DFT results

compound & space group & case & theory & remark & result & measured \\
\hline
alpha-SnS & Pnma & - & r2SCAN+rVV10 & - & V/N 24.6 Å^3/atom & volume 24.31 Å³/atom (diffraction) \\
La2FeVO6 & P4/mmm & - & PBE & - & total magnetic moment per atom 0.40 μB per atom & - \\
SeSi3O8 & C2 & - & MACE-MPA-0 (machine-learned potential) & - & lowest zone-centre optic mode frequency (negative when imaginary) 30.70 cm^-1 & - \\
ZrGeSiO6 & P2 & - & PBE & - & theoretical energy gap 4.42 eV & - \\
trigonal ZnPbSSe & P3m1, trigonal & at 1.5 GPa & r2SCAN & - & lattice parameter a 4.008 Å; c lattice constant 7.845 Å; mass density 5.836 g cm⁻³; average nearest-neighbor distance 2.485 Å; mean distance between the lead site and the 4 closest atoms 2.863 Å & - \\
trigonal Al$_{3}$P$_{2}$As & P3m1, trigonal & - & PBE & - & theoretical E$_{g}$^dir 2.339 eV & - \\
rhombohedral Na$_{2}$TiWO$_{6}$ & R3, rhombohedral & uniaxial [11$\bar{2}$0] strain of -1.5% & SevenNet-l3i5 (machine-learned potential) & - & V/N 11.6 Å^3/atom & - \\
hexagonal Ta$_{4}$VN$_{5}$ & P$\bar{6}$m2, hexagonal & biaxial ε$_{∥}$ = -1.6%, (0001) plane & PBEsol & - & electronic DOS in a window of about ±0.2 eV centered on the Fermi energy 0.057 states/eV per atom; strain-induced change in total energy 13.99 meV per atom; avg. in-plane stress (+ = tension) -13.82 GPa & - \\
Cu5Cl3Br2 & Immm & - & PET-OMat-S (machine-learned potential) & - & formation enthalpy -0.28 eV atom⁻¹ & - \\
L12 Pt$_{3}$Fe & - & - & PBE & not the ground state; without LO-TO splitting & ω$_{max}$(Γ) 181 cm^-1 & - \\
IrCoSi4 & R-3m & at 1.5 GPa & SCAN & - & electronic DOS in a window of about ±0.2 eV centered on the Fermi energy 0.307 states/eV per atom & - \\
trigonal CSi$_{2}$ & P3m1, trigonal & - & r2SCAN & - & formation enthalpy 0.22 eV atom⁻¹ & - \\